Simulation summary

Formula	Space group	Functional	Incompressibility [GPa]	experiment
BaZn2CTe	P3m1	DFT-PBE	50	-
Cu2InGaO4	P-3m1	DFT (LDA)	156	-
Pr2CuS4	I4/mmm	SevenNet-0 (machine-learned potential)	92	-
B1 InN	-	GFN1-xTB (tight binding)	124	bulk modulus = 170 GPa